CuS in P3m1 by HSE06 hybrid DFT -> volume 17.5 Å³ per atom [measured: CuS (P63/mmc): volume 16.96 Å³/atom (295 K, diffraction)]
Rh₃Co₂ in Cmmm by BEEF-vdW -> volume 13.3 Å³ per atom
CaC2 in I4/mmm, -1.2% biaxial strain in the (110) plane by DFT (PBEsol) -> volume 15.2 Å³ per atom [measured: unstrained CaC2 (P-1): volume 16.32 Å³/atom (diffraction)]
Cu₄Al in P2₁3, +3% biaxial strain in the (001) plane by PET-OMat-S (machine-learned potential) -> volume 12.8 Å³ per atom
In₂AlP₂As in P3m1, -0.8% biaxial strain in the (0001) plane by GFN1-xTB (tight binding) -> volume 24.5 Å³ per atom
TiPt8 in I4/mmm, -0.5% uniaxial strain along [001] by EAM (force field) -> volume 15.2 Å³ per atom [measured: unstrained TiPt8 (I4/mmm): volume 14.96 Å³/atom (diffraction)]
Y₃Si₅N₉O in Pbcm by HSE06 hybrid DFT -> volume 11.8 Å³ per atom [measured: volume 11.82 Å³/atom (150 K, diffraction)]
Sr4Ag3Ga in Pmm2 by DFT-LDA -> volume 28.7 Å³ per atom
MnTe₂ in Cmce by r2SCAN+rVV10 -> volume 26.9 Å³ per atom [measured: MnTe2 (Pa-3): volume 27.89 Å³/atom (diffraction)]
ScMnF₅ in C2/c by HISS -> volume 14.3 Å³ per atom
NbPt₃ in I4/mmm, +1.2% biaxial strain in the (001) plane by DFT (PBEsol) -> volume 15.5 Å³ per atom [measured: unstrained NbPt3 (P21/m): volume 15.35 Å³/atom (diffraction)]
Zr₅C₄ in R-3m by GAM -> volume 14.4 Å³ per atom
Rb2MoOCl5 in I4mm, -1% biaxial strain in the (110) plane by r2SCAN meta-GGA -> volume 27.0 Å³ per atom
Ba₃GeO₅ in P-43m by r2SCAN meta-GGA -> volume 19.2 Å³ per atom
Ru₄Rh₂NiAl₇ in C2/m by MACE-MPA-0 (machine-learned potential) -> volume 13.3 Å³ per atom
Pt₂B in P6₃/mmc by DFT (PBEsol) -> volume 12.5 Å³ per atom
HfPt₂S₂Se₄ in P3m1, -0.8% biaxial strain in the (0001) plane by rev-vdW-DF2 -> volume 21.5 Å³ per atom
Ti6O in P-31m, -1% uniaxial strain along [0001] by CHGNet 0.3.0 (machine-learned potential) -> volume 15.5 Å³ per atom [measured: unstrained Ti6O (P-31m): volume 15.43 Å³/atom (diffraction)]
CoPdNi₂Si₄ in Pm, -3% biaxial strain in the (001) plane by GFN1-xTB (tight binding) (remark: doubtful: it relaxed to a cell whose proportions differ from the given one's by over 8%) -> volume 13.5 Å³ per atom
ordered ScW₀.₅Mo₀.₅ in P4mm by r2SCAN meta-GGA -> volume 19.7 Å³ per atom
CoIn₆ in P4/mmm, +1% uniaxial strain along [100] by HSE06 hybrid DFT -> volume 23.2 Å³ per atom
Cd₄SSe₂Te in Pmm2, at 2 GPa by PET-MAD-S 1.6+D3(BJ) (machine-learned potential) -> volume 27.8 Å³ per atom
Ba₂LaCoO₆ in Fm-3m by DFT (PBEsol) -> volume 14.3 Å³ per atom
LiNbCoAl in F-43m by HSE06 hybrid DFT -> volume 12.7 Å³ per atom
Ca₂Ni₃CuGaSi in P3m1 by r2SCAN meta-GGA -> volume 17.5 Å³ per atom
MoSeTe in C2/m by r2SCAN+D3(BJ) -> volume 23.4 Å³ per atom
BiAsSb2S3Te3 in Pm by r2SCAN+D3(BJ) -> volume 28.2 Å³ per atom
CrFe₅Al₂ in I4/mmm, -1.2% uniaxial strain along [001] by DFT (PBEsol) -> volume 10.9 Å³ per atom
AgCuGa₂Te₃Se in Pc by DFT (PBEsol) -> volume 27.0 Å³ per atom
Co₃Ni₄ in I4/mmm, +2.4% uniaxial strain along [001] by MEAM (force field) -> volume 11.1 Å³ per atom
NiAg₈ in I4/mmm by MACE-MPA-0 (machine-learned potential) -> volume 17.2 Å³ per atom
Rb₂FeO₄ in Cmcm, spins ferromagnetic by DFT (PBEsol) -> volume 19.5 Å³ per atom